{"formula": "rhombohedral C1 Hf4 N4 Ti1", "sg": "R3m", "xc": "MACE-MPA-0 (machine-learned potential)", "Voigt–Reuss–Hill shear modulus [GPa]": 153.5, "Young's modulus (Voigt–Reuss–Hill average) [GPa]": 387.3, "elastic stiffness c11 [GPa]": 481.8, "elastic stiffness c12 [GPa]": 173.3, "elastic stiffness c13 [GPa]": 171.1, "elastic stiffness c33 [GPa]": 448.8, "experiment": "C1 Hf4 N4 Ti1 (alloy, Fm-3m): Young's modulus 410 GPa (sound velocity)"}
{"formula": "cubic ordered Na0.75Li0.25Br", "sg": "P-43m", "xc": "MACE-MPA-0 (machine-learned potential)", "Voigt–Reuss–Hill shear modulus [GPa]": 2.15, "Young's modulus (Voigt–Reuss–Hill average) [GPa]": 6.16, "elastic stiffness c11 [GPa]": 15.73, "elastic stiffness c12 [GPa]": 14.41, "elastic stiffness c44 [GPa]": 4.49, "Poisson's ratio (Voigt–Reuss–Hill average)": 0.431}
{"formula": "monoclinic Br6 Rb2 Sn1 Sr1", "sg": "P21/c", "xc": "SevenNet-0 (machine-learned potential)", "Voigt–Reuss–Hill shear modulus [GPa]": 6.03, "Young's modulus (Voigt–Reuss–Hill average) [GPa]": 15.96}
{"formula": "orthorhombic As2 Ga2 In1 Sb1", "sg": "Imm2", "xc": "PET-OMat-S (machine-learned potential)", "Voigt–Reuss–Hill shear modulus [GPa]": 28.26, "Young's modulus (Voigt–Reuss–Hill average) [GPa]": 71.22, "Poisson's ratio (Voigt–Reuss–Hill average)": 0.260, "empirical Vickers hardness estimate [GPa]": 4.267, "longitudinal sound speed in the polycrystalline material [km/s]": 4.071, "polycrystalline transverse sound velocity [km/s]": 2.318}
{"formula": "rhombohedral ordered InP0.4As0.4Sb0.2", "sg": "R3m", "xc": "MACE-MPA-0+D3(BJ) (machine-learned potential)", "Voigt–Reuss–Hill shear modulus [GPa]": 20.13, "Young's modulus (Voigt–Reuss–Hill average) [GPa]": 54.17, "elastic stiffness c11 [GPa]": 92.38, "elastic stiffness c12 [GPa]": 44.03, "elastic stiffness c13 [GPa]": 38.40, "elastic stiffness c33 [GPa]": 99.02}
{"formula": "monoclinic Al1 In1 N3 Sc1", "sg": "Cm", "case": "Cm order with 29% unlike pairs", "xc": "PET-MAD-S 1.6+D3(BJ) (machine-learned potential)", "Voigt–Reuss–Hill shear modulus [GPa]": 67.40, "Young's modulus (Voigt–Reuss–Hill average) [GPa]": 177.1, "ω_max(Γ) of the simulation cell [1/cm]": 750.8, "ΔE relative to the Cc configuration [meV atom⁻¹]": -4.221}
{"formula": "4H-SnSe2", "sg": "P63mc", "xc": "PBE+D3(BJ)", "Voigt–Reuss–Hill shear modulus [GPa]": 20.37, "Young's modulus (Voigt–Reuss–Hill average) [GPa]": 50.86, "elastic stiffness c11 [GPa]": 102.0, "elastic stiffness c12 [GPa]": 29.16, "elastic stiffness c13 [GPa]": 16.47}
{"formula": "tetragonal Al2 O6 Sr1 Zr1", "sg": "P4/mmm", "xc": "SevenNet-l3i5 (machine-learned potential)", "Voigt–Reuss–Hill shear modulus [GPa]": 112.5, "Young's modulus (Voigt–Reuss–Hill average) [GPa]": 281.5, "elastic stiffness c11 [GPa]": 300.4, "elastic stiffness c12 [GPa]": 142.2, "elastic stiffness c13 [GPa]": 114.0, "elastic stiffness c33 [GPa]": 353.4}
{"formula": "monoclinic Au2 Co1 Cu1 Pd2", "sg": "Pm", "xc": "EAM (force field)", "Voigt–Reuss–Hill shear modulus [GPa]": 43.59, "Young's modulus (Voigt–Reuss–Hill average) [GPa]": 120.5, "Poisson's ratio (Voigt–Reuss–Hill average)": 0.382, "longitudinal sound speed in the polycrystalline material [km/s]": 4.065, "polycrystalline transverse sound velocity [km/s]": 1.774, "Θ_D (elastic) [K]": 244.2}
{"formula": "monoclinic zinc metasilicate (ZnSiO3)", "sg": "Cm", "xc": "SevenNet-l3i5 (machine-learned potential)", "Voigt–Reuss–Hill shear modulus [GPa]": 31.86, "Young's modulus (Voigt–Reuss–Hill average) [GPa]": 82.62, "Poisson's ratio (Voigt–Reuss–Hill average)": 0.296, "longitudinal sound speed in the polycrystalline material [km/s]": 5.022, "polycrystalline transverse sound velocity [km/s]": 2.701, "Θ_D (elastic) [K]": 406.7}
{"formula": "tetragonal Co1 Mo1 Ti2", "sg": "P4/mmm", "xc": "MACE-MPA-0 (machine-learned potential)", "Voigt–Reuss–Hill shear modulus [GPa]": 40.82, "Young's modulus (Voigt–Reuss–Hill average) [GPa]": 112.9, "elastic stiffness c11 [GPa]": 237.6, "elastic stiffness c12 [GPa]": 124.5, "elastic stiffness c13 [GPa]": 119.3, "elastic stiffness c33 [GPa]": 240.9}
{"formula": "orthorhombic As1 Ga2 In1 P2", "sg": "Imm2", "xc": "GFN1-xTB (tight binding)", "Voigt–Reuss–Hill shear modulus [GPa]": 31.52, "Young's modulus (Voigt–Reuss–Hill average) [GPa]": 81.86}